Calculated properties

crystal & space group & case & method & remark & average volume per atom [A^3/atom] & experiment \\
\hline
orthorhombic LaY$_{2}$ScP$_{4}$ & #65 & - & PET-OMat-S (machine-learned potential) & - & 23 & - \\
monoclinic bromine (Br) & #12 & - & PBEsol+D3(BJ) & doubtful: it relaxed to a cell whose proportions differ from the given one's by over 8% & 29 & Br (Cmce): volume = 32.57 Å³/atom (123 K, diffraction) \\
monoclinic Sc$_{2}$V$_{2}$O$_{7}$ & #12 & antiferromagnetic order between adjacent (110) planes & GGA-PBEsol & - & 13 & - \\
cubic UAuCu$_{4}$ & #216 & +2.4% uniaxial deformation along [001] & GGA-PBEsol & not the ground state & 15 & - \\
orthorhombic Zr$_{3}$Co$_{3}$Zn$_{2}$Hg & #38 & Pm site ordering, fraction of unlike pairs = 50% & GGA-PBEsol & - & 15 & - \\
tetragonal PtNiAl$_{2}$ & #123 & - & SevenNet-0 (machine-learned potential) & doubtful: it relaxed to a cell whose proportions differ from the given one's by over 8% & 13 & - \\
monoclinic Ga$_{4}$Se$_{3}$S & #6 & - & HSE06+D3 & - & 24 & - \\
orthorhombic Nb$_{4}$Al & #69 & +1.5% uniaxial deformation along [001] & GGA-PBEsol & - & 17 & - \\
orthorhombic Ag$_{2}$Cu$_{4}$Al & #44 & - & SOGGA & - & 13 & - \\
rhombohedral Au$_{6}$Al & #148 & pressurized to 10 GPa & SevenNet-l3i5 (machine-learned potential) & - & 17 & - \\
Cr3Au7 & C2/m & - & MACE-MPA-0 (machine-learned potential) & not the ground state & 18 & - \\
monoclinic C$_{2}$H$_{6}$Zn & #14 & - & r2SCAN+rVV10 & - & 9 & - \\
orthorhombic carbon ditelluride (CTe$_{2}$) & #64 & pressurized to 6 GPa & r2SCAN+D3(BJ) & - & 23 & - \\
rhombohedral CsLaOTe & #160 & - & SevenNet-0 (machine-learned potential) & - & 32 & - \\
beta-GaS & P63/mmc & - & rev-vdW-DF2 & - & 22 & volume = 21.57 Å³/atom (diffraction) \\
1T-tin diselenide & - & under biaxial strain of +0.75% in the (10$\bar{1}$0) plane & r2SCAN+D3(BJ) & - & 27 & unstrained SnSe2 (P-3m1): volume = 25.74 Å³/atom (diffraction) \\